Simulation summary

DFT (r2SCAN) run on orthorhombic Ti3Os in Immm finished: K_0 = 166 GPa
DFT (r2SCAN) run on orthorhombic Nb3GaSi in Cmmm finished: K_0 = 191 GPa
DFT (r2SCAN) run on tetragonal YFe4Al8 in I4/mmm finished: K_0 = 118 GPa
DFT (r2SCAN) run on cubic IrSn2 in Fm-3m finished: K_0 = 130 GPa
r2SCAN+U run on LiMnAsO4 in Pnma finished: K_0 = 83 GPa
DFT (r2SCAN) run on orthorhombic V3Mn4Al in Pmmm, non-spin-polarized finished: K_0 = 241 GPa
DFT (r2SCAN) run on orthorhombic BaCuTe2O7 in Ama2 finished: K_0 = 91 GPa
r2SCAN+rVV10 run on tetragonal Ag2BeSnS4 in I-4 finished: K_0 = 69 GPa
r2SCAN+rVV10 run on orthorhombic Ca4NH5 in Immm finished: K_0 = 46 GPa
DFT (r2SCAN) run on stannite Cu2HgSnSe4 in I-42m finished: K_0 = 60 GPa
DFT (r2SCAN) run on Ni5In in P6/mmm finished: K_0 = 171 GPa
DFT (r2SCAN) run on defect chalcopyrite ZnGa2Te4 in I-4 finished: K_0 = 35 GPa; vs measured: ZnGa2Te4 (alloy, I-42m): bulk modulus 39.8 GPa (295 K, diamond-anvil X-ray diffraction to 12.1 GPa)
r2SCAN+rVV10 run on NdGa3(BO3)4 in R32 finished: K_0 = 197 GPa
DFT (r2SCAN) run on rhombohedral Sc3Co2 in R-3 finished: K_0 = 73 GPa
DFT (PBEsol) run on rhombohedral K3Au3Sb2 in R-3m finished: K_0 = 23 GPa
DFT (r2SCAN) run on perovskite RbCaH3 finished: K_0 = 26 GPa
DFT (r2SCAN) run on orthorhombic Ti2NbTl in Cmcm finished: K_0 = 125 GPa
r2SCAN+U+rVV10 run on CrTiBr6 in P-31c finished: K_0 = 18 GPa
DFT (r2SCAN) run on rhombohedral Fe4AlSi3 in R3 finished: K_0 = 179 GPa
DFT (r2SCAN) run on double perovskite Ca2ScNbO6 finished: K_0 = 166 GPa
r2SCAN+rVV10 run on Ba3S4I2 in C2/m finished: K_0 = 21 GPa
DFT (r2SCAN) run on Co3C in Pnma finished: K_0 = 250 GPa; vs measured: bulk modulus 237 GPa (synchrotron XRD in a diamond anvil cell)
DFT (r2SCAN) run on rhombohedral Li(O2)4 in R-3m finished: K_0 = 20 GPa
DFT (r2SCAN) run on tetragonal BaMgSi in P4/nmm finished: K_0 = 36 GPa